Formula	Symmetry	Case	Functional	Result	experimental value
CoPt<sub>3</sub>	Cmmm, #65	-	r2SCAN meta-GGA	volume 14.4 A^3/atom	CoPt3 (Pm-3m): volume 14.06 Å³/atom (diffraction)
U3ScSb5	P63/mcm	interstitial H	r2SCAN+rVV10	E<sub>b</sub> of one added H atom -0.45 eV; volume change on inserting one H atom 3.5 Å3; difference in total cell magnetic moment (with minus without one interstitial H atom) -0.23 Bohr magnetons	-
Ag2Ga	P-62m	(30-32) surface	r2SCAN meta-GGA	WF 4.33 eV	-
LiMgGa3SiTe2Se6	P1	-	r2SCAN+rVV10	magnetization M 0.00 μB/atom	-
Ti4C3Sb2	P63/mmc	-	r2SCAN+rVV10	calculated energy band gap 0.00 eV	-
In<sub>2</sub>GaAlAs<sub>4</sub>	R3m, #160	-	the study of doping limits (r2SCAN+rVV10, against HSE06's band edges)	p-type pinning energy relative to the VBM -0.60 eV; n-type Fermi-level pinning position below the conduction band edge -0.71 eV	-
UHf<sub>3</sub>C<sub>4</sub>(100) surface	Pm-3m, #221	-	DFT (PBEsol)	surface energy per unit area 1.69 J/m²	-
K<sub>2</sub>CuVTe<sub>4</sub>	Fddd, #70	-	r2SCAN+rVV10	ΔH<sub>f</sub> -0.69 eV atom⁻¹	-
Hf<sub>3</sub>O<sub>3</sub>N<sub>2</sub>	Cmc2<sub>1</sub>, #36	-	r2SCAN meta-GGA	shear modulus G 84 GPa; modulus of elasticity 223 GPa	-
Cs8LiZn10AsS16	P1	-	r2SCAN meta-GGA	theoretical density 4.05 g/cm^3; energy relative to competing phases 33 meV atom⁻¹; cohesive energy E<sub>c</sub> 3.12 eV atom⁻¹	-
Ca<sub>6</sub>HfO<sub>8</sub>	Fm-3m, #225	neutral V<sub>O</sub> center	r2SCAN meta-GGA	M<sub>tot</sub>(with vacancy) − M<sub>tot</sub>(pristine) 0.00 Bohr magnetons	-
HfNb<sub>4</sub>Si<sub>2</sub>Sb	I4/mcm, #140	-	r2SCAN meta-GGA	ΔH<sub>f</sub> -0.65 eV atom⁻¹	-